Compound & Symmetry & System & Theory & Remark & V/N [Å³/atom] & measured \\
\hline
PtSn2VSe8 & P3m1 & -0.8% uniaxial strain along [0001] & rVV10 & - & 24 & - \\
Sn2GePb & P-6m2 & -0.8% biaxial strain in the (10-10) plane & PBEsol & - & 33 & - \\
TiBr2I2 & Cmmm & - & rev-vdW-DF2 & - & 32 & - \\
In5NiY3 & P-62m & - & MACE-MPA-0 (machine-learned potential) & - & 24 & - \\
Al3AgCuCo & I4/mmm & - & PET-OMat-S (machine-learned potential) & - & 14 & - \\
Co3Sc6AsP2 & C2 & at 10 GPa & PBEsol & - & 15 & - \\
SnZn4Cu5 & P4/mmm & - & r²SCAN & - & 14 & - \\
ordered Si0.5Sn0.5 & I-4 & +0.8% biaxial strain in the (001) plane & PBEsol & - & 27 & - \\
L21 InNi2U & - & - & LDA & - & 16 & - \\
GeH2 & Pnma & - & r²SCAN & doubtful: it relaxed to a cell whose proportions differ from the given one's by over 8% & 13 & - \\
SrAuAl2Ge & I4mm & - & r²SCAN & - & 21 & - \\
AuZnAg8La10 & I4/mmm & - & SevenNet-0 (machine-learned potential) & - & 28 & - \\
ScB4P5 & I-4 & - & r²SCAN & - & 14 & - \\
NiAl & C2/m & -1.5% biaxial strain in the (001) plane & r²SCAN & - & 12 & unstrained NiAl (Pm-3m): volume = 11.96 Å³/atom (diffraction) \\
HfSi2C3 & P3m1 & at 6 GPa & r²SCAN & - & 12 & - \\
C11H12FIN4O3 & P1 & - & r2SCAN+D3(BJ) & - & 10 & volume = 10.30 Å³/atom (293 K, diffraction) \\